DFT results

Calculations on tin platinum sulfide (SnPtS₄) in P3̄m1 with optB88-vdW yield a V/N of 21.2 Å³ per atom. Calculations on lead tin sulfide (PbSnS₂) in Pmm2 with PW91 yield a V/N of 26.5 Å³ per atom. Calculations on mercury selenide (HgSe₂) in Pa3̄ with GGA-PBEsol (remark: doubtful) yield a V/N of 25.1 Å³ per atom. With PBE+D3(BJ), we obtain for MoWS4 in P-6m2 a V/N of 17.3 Å³ per atom. With GGA-PBEsol, we obtain for sodium lanthanum tin oxide (Na₂La₂Sn₃O₁₀) in I4/mmm a V/N of 14.0 Å³ per atom. With SevenNet-l3i5 (machine-learned potential), we obtain for 51R-SiC in R3m a V/N of 10.5 Å³ per atom. In the lab, it shows a volume of 10.34 Å³/atom (51-layer polytype, diffraction). With LDA, we obtain for barium titanium tin oxide (Ba₂TiSnO₆) in Fm3̄m (P = 9 GPa) a V/N of 12.3 Å³ per atom. Calculations on Mn2Al2PbSi in P4mm (spins alternating (001) planes) with LDA yield a V/N of 15.4 Å³ per atom. With EAM (force field), we obtain for intermetallic Fe₂Co₂PtNi in P4mm ((001)-plane biaxial strain: +2.4%) a V/N of 11.6 Å³ per atom. With SevenNet-l3i5 (machine-learned potential), we obtain for intermetallic FeCo₂Ni in P4/mmm a V/N of 10.3 Å³ per atom. With LDA, we obtain for niobium chromium nitride (Nb₂CrN₃) in P6̄m2 (P = 4 GPa) a V/N of 9.5 Å³ per atom. With GFN1-xTB (tight binding), we obtain for Mo2S3Se in R3m (-3% biaxial strain in the (0001) plane) (remark: doubtful: it relaxed to a cell whose proportions differ from the given one's by over 8%) a V/N of 17.3 Å³ per atom. Calculations on ordered Mg₀.₅Zn₀.₅Se in P3m1 with GGA-PBEsol yield a V/N of 24.2 Å³ per atom. With r2SCAN+D3(BJ), we obtain for H₁₂CuSnN₂O₆ in P1̄ ((100)-plane biaxial strain: -3%) a V/N of 7.2 Å³ per atom. Experiment gives unstrained H12CuSnN2O6 (P-1) a volume of 7.88 Å³/atom (diffraction). Calculations on orthorhombic ZnSiN₂ ((010)-plane biaxial strain: -2%) with GGA-PBE yield a V/N of 10.3 Å³ per atom. With GGA-PBE, we obtain for ordered Hg₀.₅Mg₀.₅Se in P3m1 a V/N of 29.5 Å³ per atom. With GGA-PBEsol, we obtain for intermetallic AuAg₃In in R3m ((0001)-plane biaxial strain: +1.5%) a V/N of 18.2 Å³ per atom. Calculations on Mg₃NH₃ in Pm3̄m with GGA-PBE yield a V/N of 10.8 Å³ per atom. With GGA-PBEsol, we obtain for lanthanum lutetium aluminum oxide (LaLuAl₂O₆) in P4/mmm (P = 7.5 GPa) a V/N of 9.9 Å³ per atom. Calculations on CoNiPBr in P3m1 with revPBE yield a V/N of 18.7 Å³ per atom. Calculations on Sn5Si3 in P3m1 with GFN1-xTB (tight binding) yield a V/N of 29.2 Å³ per atom. Calculations on BaSrHfZrO₆ in F4̄3m with SCAN yield a V/N of 14.3 Å³ per atom. With GGA-PBEsol, we obtain for cubic CdTe a V/N of 34.4 Å³ per atom. In the lab, it shows a volume of 34.01 Å³/atom (diffraction). With GGA-PBE, we obtain for ZnAl2CGe in P3m1 (at 16 GPa) a V/N of 13.6 Å³ per atom.